## Ba2O8V2Zn in P21/c
DFT (PBE) results
lattice constant a: 8.069 Å
lattice constant b: 16.352 Å
lattice constant c: 6.205 Å

## trigonal Ge2Sr
revPBE results
formation energy: -0.47 eV/atom

## AuBe5-type Ni5Zr
r2SCAN+D3 results
lattice constant a: 6.614 Å
experiment: a = 6.72 Å

## Ba2YCu3O7 in Pmmm
r2SCAN+U, harmonic results
remark: without LO-TO splitting
highest zone-center phonon: 585 cm-1

## GdIn3 in Pm-3m
PBE0 results
formation energy: -0.51 eV/atom

## MAX-phase CGeTi2
r2SCAN+rVV10 results
volume: 13.2 Å³/atom

## Al2Be3O18Si6 beryl
DFT (PBEsol) results
elastic constant C33: 272 GPa
elastic constant C44: 60.2 GPa
elastic constant C66: 82.2 GPa
experiment: C33 = 265 GPa (beryl, single crystal, 298 K, sea green beryl), C44 = 65 GPa (beryl, single crystal, 298 K), C66 = 97.25 GPa (beryl)

## cubic BH4Rb in F-43m
revPBE+D3 results
volume: 14.0 Å³/atom

## vacancy-ordered double perovskite Cs2I6Te
PBE+D3 results
volume: 44.4 Å³/atom

## Rh2Si in Pnma
DFT (r2SCAN) results
volume: 13.1 Å³/atom

## orthorhombic CuFe2S3
BLYP results
volume: 19.4 Å³/atom
experiment: volume = 18.68 Å³/atom (diffraction)

## CsCl-type CsI in Pm-3m
PBE0 results
Debye temperature: 106 K
experiment: Debye temperature = 126.2 K (CsCl structure, from elastic constants, near 0 K)

## Ca3ZrSi2O9 in P21/c, on the r2SCAN+rVV10 structure
DFT (r2SCAN) results
electronic permittivity: 3.13

## CsCl-type RhSc
revPBE+D3 results
lattice constant a: 3.169 Å
experiment: a = 3.204 Å (CsCl type)

## Cu3N in Pm-3m
B3LYP results
lattice constant a: 3.870 Å
experiment: a = 3.807 Å (ReO3 type)

## GdFe3(BO3)4 in R32
revPBE results
bulk modulus: 145 GPa

## C2CeNi in Amm2
BLYP results
remark: in its own antiferromagnetic order
magnetic moment: 0.00 μB/atom

## B6Ba2H4O13 in P21
hybrid DFT (HSE06) results
calculated band gap: 7.15 eV

## vulcanite CuTe
PBE+D3 results
lattice constant a: 3.150 Å
lattice constant b: 3.979 Å
lattice constant c: 6.802 Å
experiment: a = 3.1, b = 4.02, c = 6.86 Å (diffraction, on the paper's own axes)

## SrBi2O6 in P-31m
r2SCAN+D4 results
volume: 15.8 Å³/atom
experiment: volume = 15.77 Å³/atom (diffraction)

## Ni in Fm-3m
r2SCAN+D3 results
elastic constant C33: 324 GPa
elastic constant C44: 156 GPa
elastic constant C66: 156 GPa
experiment: C44 = 118.5 GPa (single crystal, magnetically saturated)

## α-O8P2Sr3 in R-3m
optB88-vdW results
formation energy: -3.14 eV/atom
experiment: formation enthalpy = -4129 kJ/mol, or -3.292 eV/atom (298 K)

## CdCu2S4Si in Pmn21
LAK results
calculated least direct gap: 1.47 eV
experiment: band gap = 2.45 eV (orthorhombic)

## alpha-CaF2
PBE+D3 results
highest phonon at Γ with LO-TO splitting: 459 cm⁻¹
LO phonon at Γ: 459 cm⁻¹
experiment: zone-centre LO phonon = 479 cm⁻¹

## O4Pb3 in P42/mbc
r2SCAN+D4 results
formation energy: -1.20 eV/atom
experiment: formation enthalpy = -734.7 kJ/mol (tetragonal, 298 K)

## antifluorite K2O
rev-vdW-DF2 results
volume: 21.6 Å³/atom
experiment: volume = 22.22 Å³/atom (diffraction)

## hexagonal GaS
RPBE results
remark: it relaxed far from the starting structure; from a calculation that gave no moduli
elastic constant C11: 79.7 GPa
elastic constant C12: 17.5 GPa
elastic constant C13: 0.5 GPa
elastic constant C33: 1.8 GPa
elastic constant C44: 0.2 GPa
elastic constant C66: 31.1 GPa
experiment: C11 = 157 GPa (β, single crystal, Brillouin scattering), C12 = 35.7 GPa (single crystal), C13 = 15 GPa (295 K, ultrasound), C33 = 36 GPa (295 K, ultrasound), C44 = 9.96 GPa, C66 = 44.3 GPa (Brillouin scattering by Polian et al.)

## AsSe3Tl3 in R3m
HSE06, corrected for spin-orbit coupling results
calculated least direct gap: 1.33 eV
experiment: band gap = 1.3 eV

## Heusler Co2SnTi
HSEsol results
formation energy: -0.47 eV/atom
experiment: formation enthalpy = -154 kJ/mol (powder, 298 K, high-temperature direct synthesis calorimetry)

## beta-CdO3Te
vdW-DF-cx results
volume: 14.7 Å³/atom
experiment: volume = 14.95 Å³/atom (293 K, diffraction)

## PbCuAsS3 in Pmn21, on the r2SCAN+rVV10 structure
DFT (r2SCAN) results
remark: of the electrons alone, at long wavelengths
refractive index: 2.97
birefringence: 0.0970

## Bi2O2Se in I4/mmm, on the r2SCAN structure
HSE06, changed by as much as spin-orbit coupling changes the semilocal one results
calculated band gap: 0.84 eV